Calculated properties

compound  symmetry  case  method  remark  result  measured
B4VW  Pmma, orthorhombic  (2+2) SL  PBEsol+DMFT  -  largest screened d-shell local moment in the paramagnetic phase 0.220 μB; largest instantaneous d-shell magnetic moment 1.800 μB; effective mass enhancement 1.154  -
titania  I4_1/amd, tetragonal  -  DFT (PBEsol)  -  volume 24.2 Å³ per atom  TiO2 (P42/mnm): volume 10.38 Å³/atom (diffraction)
Ca2CdGa6Li  P-4m2, tetragonal  (1+1) SL  rev-vdW-DF2  -  N(E) within ~0.4 eV of EF 0.314 states/eV per atom  -
AsGd2O8V  I-4m2, tetragonal  (1+1) SL  DFT (PBEsol)  -  GH 48.92 GPa; Hill Young's modulus EH 130.6 GPa; highest phonon frequency at q = 0 for the cell used in the calculation 885.6 cm-1; maximum site-projected spin moment 6.881 μB; VRH Poisson's ratio 0.334; longitudinal sound speed in the polycrystalline material 5.811 km/s  -
CrMn  P4/nmm, tetragonal  (2+2) SL  r2SCAN meta-GGA  -  N(E) within ~0.4 eV of EF 1.176 states/eV per atom  -
germanium diselenide  I-42d, tetragonal  -  r2SCAN meta-GGA  -  lattice constant a 5.948 Å; unit cell dimension c 9.543 Å; calculated density 4.536 g/cm3; average nearest-neighbor distance 2.372 Å; average distance d_avg from Ge to the 4 nearest atoms 2.372 Å  a = 5.731, c = 9.691 Å (powder X-ray diffraction); GeSe2 (layered, α-GeS2 type, P21/c): density 4.39 g/cm³
Al2Be8CoIr  P-4m2, tetragonal  (2+2) SL  HSE06 hybrid DFT  -  volume 9.0 Å³ per atom  -
Co2CuAl3  Cmmm  -  EAM (force field)  -  volume 13.2 Å³ per atom  -
MgZnO2  P3m1  1 + 1 superlattice  optB86b-vdW  -  GH 43.13 GPa; Hill Young's modulus EH 116.4 GPa; VRH Poisson's ratio 0.349; longitudinal sound speed in the polycrystalline material 6.661 km/s; isotropic aggregate VS 3.205 km/s; θD^el 468.1 K  -
AgAl2HgO4  P-6m2, hexagonal  -  DFT (PBEsol)  -  N(E) within ~0.4 eV of EF 0.315 states/eV per atom  -
CuLaNiSi2  P4/nmm, tetragonal  -  r2SCAN meta-GGA  -  volume 16.5 Å³ per atom  -
NdSF  P4/nmm  -  DFT (PBEsol)  -  maximum site-projected spin moment 2.873 μB  -
MoP  P63/mmc  -  r²SCAN-L  -  volume 14.6 Å³ per atom  MoP (P-6m2): volume 14.35 Å³/atom (diffraction)
tetragonal perovskite potassium niobium oxide  -  -  EV93  -  R(589 nm) 18.62 %; index of refraction n for 589 nm light 2.518; extinction coefficient at 589 nm 0.000; index of refraction n for 193 nm light 1.328; extinction coefficient at 193 nm 0.454  KNbO3 (Amm2): refractive index 2.3
ordered CsPbAs0.5P0.5  R3m, rhombohedral  (2+2) SL  HSE06 hybrid DFT  -  formation energy from the elements -0.34 eV atom⁻¹  -
TiNbAl2  P4/mmm  1 + 1 superlattice  HSE06 hybrid DFT  -  bulk modulus B 139 GPa  -
ordered MgSn0.5Ge0.5O3  C2/m, monoclinic  (1+1) SL  rigid-ion Morse (force field)  -  volume 10.2 Å³ per atom  -
CuHf2PdTi2  Cmm2, orthorhombic  (2+2) SL  DFT (PBEsol)  -  volume 17.0 Å³ per atom  -
Heusler FeCo2Ge  Fm-3m  -  HSE06 hybrid DFT  -  bulk modulus B 197 GPa  -
YAl2  Fd-3m  -  MS1  -  volume 20.4 Å³ per atom  -
Li4ReS6W  R32, rhombohedral  (2+2) SL  r2SCAN meta-GGA  -  volume 15.0 Å³ per atom  -
CHfSiZr  Pm, monoclinic  -  SevenNet-l3i5 (machine-learned potential)  -  formation energy from the elements -0.84 eV atom⁻¹  -
AgAuO2Sn  C2/c, monoclinic  -  r2SCAN meta-GGA  -  average distance d_avg from Sn to the 2 nearest atoms 2.127 Å  -
AlAsPTl  Pmm2, orthorhombic  -  DFT (PBEsol)  -  volume 24.9 Å³ per atom  -
NbS4W  P-6m2, hexagonal  -  DFT-LDA  doubtful: it includes the strain energy of another functional's geometry  formation energy from the elements -1.11 eV atom⁻¹  -
ordered K0.5Na0.5CdSb  P-3m1, trigonal  -  DFT (PBEsol)  -  volume 29.1 Å³ per atom  -
CsI6KRu  F-43m, cubic  (1+1) SL  DFT (PBEsol)  -  total magnetic moment per atom 0.22 μB/atom  -
P2Ru3  P-3m1, trigonal  -  LAK  -  N(E) within ~0.4 eV of EF 0.518 states/eV per atom  -
InRu2W  Fm-3m, cubic  -  vdW-DF-cx  -  theoretical Eg 0.00 eV  -
Ba2CoGe  R3m, rhombohedral  -  optB88-vdW  -  N(E) within ~0.4 eV of EF 1.166 states/eV per atom  -
FeCoNi2  P4/mmm  -  r2SCAN meta-GGA  -  formation energy from the elements -0.11 eV atom⁻¹  -
K6OSe2  P-3m1  -  mTASK  -  median of the energy distribution of optical transitions 9.868 eV  -